Formula  Space group  System  Method  Result  measured
BaPbTi2O6  Pmm2  -  PBEsol  lattice parameter a 3.933 Å; cell parameter along the b axis 7.850 Å; lattice parameter c 4.099 Å; crystallographic density Dx 7.036 g/cm³; mean nearest-neighbor separation 2.043 Å  -
Cd3S2Se  No. 12  -  PBEsol  lattice parameter a 16.88 Å; cell parameter along the b axis 3.879 Å; lattice parameter c 7.782 Å; crystallographic density Dx 6.426 g/cm³; mean nearest-neighbor separation 2.676 Å; lattice angle β of the conventional cell 103.0 degrees  -
NiAs-type barium monoxide  -  -2.4% [1-100] uniaxial strain  PBEsol  lattice parameter a 3.692 Å; lattice parameter c 6.551 Å; crystallographic density Dx 6.462 g/cm³; mean nearest-neighbor separation 2.673 Å; min. Ba–1NN distance 2.673 Å; longest Ba–neighbour distance in the first coordination sphere 2.720 Å  unstrained BaO (rock salt, Fm-3m): density 5.992 g/cm³ (298 K, X-ray density)
intermetallic TiCoNi2Al2  No. 38  -  r2SCAN  lattice parameter a 4.058 Å; cell parameter along the b axis 4.049 Å; lattice parameter c 9.005 Å; crystallographic density Dx 6.242 g/cm³; mean nearest-neighbor separation 2.419 Å; min. Ni–1NN distance 2.394 Å  -
K2Au4CdS4 (potassium gold cadmium sulfide)  No. 72  -  PBE  lattice parameter a 7.084 Å; cell parameter along the b axis 10.91 Å; lattice parameter c 14.83 Å; crystallographic density Dx 6.414 g/cm³; mean nearest-neighbor separation 2.537 Å  a = 6.973, b = 10.568, c = 14.69 Å (diffraction, on the paper's own axes)
HfZrCN  No. 160  -  PBEsol  lattice parameter a 3.242 Å; lattice parameter c 15.90 Å; crystallographic density Dx 10.18 g/cm³; mean nearest-neighbor separation 2.283 Å; min. Zr–1NN distance 2.298 Å; longest Zr–neighbour distance in the first coordination sphere 2.316 Å  -
intermetallic RuCo  No. 156  -1% isotropic strain within the (0001) plane  PBEsol  lattice parameter a 2.588 Å; lattice parameter c 16.24 Å; crystallographic density Dx 11.28 g/cm³; mean nearest-neighbor separation 2.497 Å; min. Co–1NN distance 2.424 Å; longest Co–neighbour distance in the first coordination sphere 2.588 Å  -
Mg2CdSn5Se8 (magnesium cadmium tin selenide)  No. 6  +1.6% isotropic strain within the (001) plane  rev-vdW-DF2  lattice parameter a 10.14 Å; cell parameter along the b axis 4.202 Å; lattice parameter c 11.23 Å; crystallographic density Dx 5.079 g/cm³; mean nearest-neighbor separation 2.698 Å; min. Cd–1NN distance 2.602 Å  -
intermetallic CuSn4  No. 68  +1% isotropic strain within the (001) plane  PBE  lattice parameter a 6.515 Å; cell parameter along the b axis 12.02 Å; lattice parameter c 6.342 Å; crystallographic density Dx 7.202 g/cm³; mean nearest-neighbor separation 2.799 Å; min. Sn–1NN distance 2.799 Å  -
ordered In0.5Ga0.5P  No. 156  -4.5% isotropic strain within the (0001) plane  PBEsol  lattice parameter a 3.808 Å; lattice parameter c 13.49 Å; crystallographic density Dx 4.832 g/cm³; mean nearest-neighbor separation 2.381 Å; min. In–1NN distance 2.448 Å; longest In–neighbour distance in the first coordination sphere 2.524 Å  -
intermetallic Ag2Cu2Al  No. 71  -2.4% isotropic strain within the (100) plane  r2SCAN  lattice parameter a 2.905 Å; cell parameter along the b axis 3.590 Å; lattice parameter c 13.62 Å; crystallographic density Dx 8.645 g/cm³; mean nearest-neighbor separation 2.620 Å; min. Al–1NN distance 2.710 Å  -
SiGe  Pmma  -  PBEsol  lattice parameter a 3.926 Å; cell parameter along the b axis 3.936 Å; lattice parameter c 5.550 Å; crystallographic density Dx 3.900 g/cm³; mean nearest-neighbor separation 2.388 Å; min. Si–1NN distance 2.369 Å  -
Ti3TaAl8  Imm2  +2% biaxial strain in the (010) plane  PBEsol  lattice parameter a 4.008 Å; cell parameter along the b axis 3.888 Å; lattice parameter c 24.68 Å; crystallographic density Dx 4.667 g/cm³; mean nearest-neighbor separation 2.731 Å; min. Ta–1NN distance 2.737 Å  -
intermetallic CoCuAl2  No. 123  5 GPa  PBEsol  lattice parameter a 2.818 Å; lattice parameter c 5.894 Å; crystallographic density Dx 6.260 g/cm³; mean nearest-neighbor separation 2.454 Å; min. Al–1NN distance 2.429 Å; longest Al–neighbour distance in the first coordination sphere 2.818 Å  -
BaCaMg4P4 (barium calcium magnesium phosphide)  No. 10  +1% isotropic strain within the (100) plane  r2SCAN  lattice parameter a 7.266 Å; cell parameter along the b axis 4.339 Å; lattice parameter c 7.529 Å; crystallographic density Dx 2.788 g/cm³; mean nearest-neighbor separation 2.696 Å; min. Ba–1NN distance 3.195 Å  -
ordered W0.25Mo0.75Si2  No. 12  -  r2SCAN  lattice parameter a 8.448 Å; cell parameter along the b axis 3.206 Å; lattice parameter c 12.40 Å; crystallographic density Dx 7.195 g/cm³; mean nearest-neighbor separation 2.585 Å; lattice angle β of the conventional cell 106.8 degrees  -
W2O5 (ditungsten pentoxide)  No. 65  -0.5% isotropic strain within the (001) plane  rev-vdW-DF2  lattice parameter a 3.932 Å; cell parameter along the b axis 12.08 Å; lattice parameter c 3.809 Å; crystallographic density Dx 8.215 g/cm³; mean nearest-neighbor separation 1.909 Å; min. O–1NN distance 1.871 Å  -
monoclinic zirconium oxide  No. 14  +1.5% isotropic strain within the (001) plane  PBE  lattice parameter a 5.254 Å; cell parameter along the b axis 5.306 Å; lattice parameter c 5.305 Å; crystallographic density Dx 5.626 g/cm³; mean nearest-neighbor separation 2.112 Å; min. O–1NN distance 2.079 Å  ZrO2 (P21/c): a = 5.151, b = 5.212, c = 5.317 Å (high-resolution neutron powder diffraction, on the paper's own axes); unstrained ZrO2 (baddeleyite, P21/c): density 5.7 g/cm³ (specific gravity)
CrO3 (chromium(VI) oxide)  No. 40  -  PBE+D3(BJ)  lattice parameter a 5.749 Å; cell parameter along the b axis 8.479 Å; lattice parameter c 4.783 Å; crystallographic density Dx 2.849 g/cm³; mean nearest-neighbor separation 1.626 Å; min. O–1NN distance 1.581 Å  a = 5.743, b = 8.557, c = 4.789 Å (diffraction, on the paper's own axes), density 2.8 g/cm³
CdHg5Te6 (cadmium mercury telluride)  No. 5  +1% isotropic strain within the (001) plane  PBE  lattice parameter a 22.21 Å; cell parameter along the b axis 4.883 Å; lattice parameter c 7.932 Å; crystallographic density Dx 7.630 g/cm³; mean nearest-neighbor separation 2.748 Å; min. Cd–1NN distance 2.840 Å  -
Zr2HfTiO8 (zirconium hafnium titanium oxide)  No. 71  +0.8% isotropic strain within the (001) plane  PBEsol  lattice parameter a 6.370 Å; cell parameter along the b axis 6.805 Å; lattice parameter c 6.751 Å; crystallographic density Dx 6.091 g/cm³; mean nearest-neighbor separation 2.024 Å; min. Zr–1NN distance 2.085 Å  -
K2PbSnO3 (potassium lead tin oxide)  No. 5  -1% isotropic strain within the (001) plane  PBEsol  lattice parameter a 11.63 Å; cell parameter along the b axis 8.270 Å; lattice parameter c 8.331 Å; crystallographic density Dx 5.207 g/cm³; mean nearest-neighbor separation 2.289 Å; min. K–1NN distance 2.765 Å  -
cubic rubidium selenide  -  -  r2SCAN  lattice parameter a 8.052 Å; crystallographic density Dx 3.179 g/cm³; mean nearest-neighbor separation 3.487 Å; min. Se–1NN distance 3.487 Å; longest Se–neighbour distance in the first coordination sphere 3.487 Å  a = 8.01 Å (quoted from the D'Ans-Lax handbook), density 3.22 g/cm³
ZrCuSiAs  No. 129  +1% isotropic strain within the (001) plane  r2SCAN  lattice parameter a 3.687 Å; lattice parameter c 9.625 Å; crystallographic density Dx 6.542 g/cm³; mean nearest-neighbor separation 2.600 Å; min. Cu–1NN distance 2.503 Å; longest Cu–neighbour distance in the first coordination sphere 2.607 Å  unstrained ZrCuSiAs (ZrCuSiAs type, P4/nmm): a = 3.674, c = 9.571 Å